formula	symmetry	system	theory	remark	result	measured
ScBi₂FeO₆	R3, No. 146	-1.5% uniaxial strain parallel to [0001]	PBE	not the ground state	max. atomic spin moment m_s 4.136 μ_B	-
Fe₃Pt₂Ni	P4/mmm, No. 123	-	PBEsol	not the ground state	enthalpy of formation -0.02 eV atom⁻¹	-
TaNb2AsO10	Pm	-	HSE06	-	calculated energy gap 1.77 eV	-
Fe₆NiPt	P4/mmm, No. 123	-	PBEsol	-	enthalpy of formation 0.01 eV atom⁻¹	-
trigonal Te	P3221	-1.6% biaxial strain in the (0001) plane	r²SCAN+D3(BJ)	-	calculated minimum vertical band gap 0.180 eV	unstrained Te (hexagonal, P3121): band gap = 0.33 eV
Ni2InBi	Pmn21	+4.5% biaxial strain in the (010) plane, other dimensions held	PET-OMAD-S (machine-learned potential)	-	strain energy E_s 44.08 meV/atom; mean biaxial stress (tension positive) 8.234 GPa	-
rutile-type silicon(IV) oxide	-	at 4 gigapascals	LDA	-	cell volume per atom 7.6 Å^3/atom	SiO2 (P42/mnm) at ambient pressure: volume = 7.79 Å³/atom (diffraction)
La2GeI2	R-3m	-	r²SCAN+D3(BJ)	-	elastic tensor component C33 29.23 GPa; elastic tensor component C44 9.36 GPa; Poisson's ratio (Voigt–Reuss–Hill average) 0.250	-
ZrSiC₂	P3m1, No. 156	+2% uniaxial strain parallel to [11̄00]	PBE	-	mean transverse normal strain -0.464 %	-
Hf₂Zr₃N₅	R3̄m, No. 166	under uniaxial strain of +1% in the [010] direction, other dimensions fixed	PBE	-	DOS within ~0.2 eV of E_F 0.329 states/eV per atom; strain energy E_s 1.631 meV/atom; uniaxial normal stress (compression negative) 4.450 GPa	-
CuScCl4	P2/m	on the lattice of CuInCl4	optB88-vdW	doubtful	effective mass of electrons 1.82 mₑ	-
Cd₃ZnS₂Se₂	Pm, No. 6	+1.5% uniaxial strain parallel to [010]	PBE	-	reciprocal of the direction-averaged inverse hole effective mass 0.249 mₑ; strain energy E_s 0.753 meV/atom; uniaxial normal stress (compression negative) 0.695 GPa	-
SrAl₂TiO₆	P4/mmm, No. 123	-	PBE	-	calculated minimum vertical band gap 0.861 eV	-
Zn₂GaAl₃O₈	Cm, No. 8	under biaxial strain of +1.5% in the (001) plane	PBE	-	effective mass of electrons 0.29 mₑ	-
TaNb3V4O20	Pm	-	PBE+U	-	a-axis length 7.089 Å; b 5.638 Å; cell parameter along the c axis 12.10 Å; cell angle beta (conventional cell) 90.10 degrees	-
Zn₈S₅Se₃	P3m1, No. 156	-	TPSS	-	calculated energy gap 1.69 eV	-
CeScSi-type GdTiGe	-	under biaxial strain of -2% in the (001) plane	r2SCAN	-	calculated energy gap 0.00 eV	-
TiSn2SiO8	P3m1	at 2 GPa	PBEsol	-	a-axis length 5.833 Å; cell parameter along the c axis 9.710 Å; density 2.561 g/cc; mean nearest-neighbour (NN) spacing 1.727 Å; shortest Ti–neighbor distance in the first coordination shell 1.764 Å; longest Ti–neighbour distance in the first coordination sphere 1.793 Å	-
NiBN₂	P6̄m2, No. 187	lattice parameters set to FeBN₂ values	rev-vdW-DF2	-	DOS within ~0.2 eV of E_F 0.431 states/eV per atom; max. atomic spin moment m_s 0.000 μ_B	-
BaPbO₂S	P4/mmm, No. 123	at 4.5 gigapascals	RPBE	doubtful	DOS within ~0.2 eV of E_F 0.233 states/eV per atom	-
CaTlFeF₆	P3̄1c, No. 163	-	r2SCAN	-	max. atomic spin moment m_s 4.280 μ_B	-
InAlGa2O6	R3	-	GW (G₀W₀@PBE)	-	calculated minimum vertical band gap 4.706 eV	-
PtNi3GeSi3	Pm	+2% uniaxial strain along [100]	MACE-MPA-0 (machine-learned potential)	-	cell volume per atom 13.4 Å^3/atom	-
HfW₂VN₂	P4mm, No. 99	at 6 gigapascals	LDA	-	(V − V_0)/V_0 -1.776 %	-